Simulation summary

Crystal & Space group & System & Functional & Remark & Calculated smallest direct gap [eV] & measured \\
\hline
SnSi₄O₉ & C2 & - & evGW@r2SCAN & - & 6.201 & - \\
hexagonal BN & - & at 4 GPa & DFT-LDA & - & 4.261 & BN (hexagonal (layered), P63/mmc): smallest direct gap = 6.42 eV (film, 300 K, photocurrent excitation spectroscopy) \\
HgI & I4/mmm & - & PBEsol+D3(BJ) & doubtful: it relaxed to a cell whose proportions differ from the given one's by over 8% & 1.612 & - \\
ZnAlAsSe & R3m & - & evGW@r2SCAN & - & 2.915 & - \\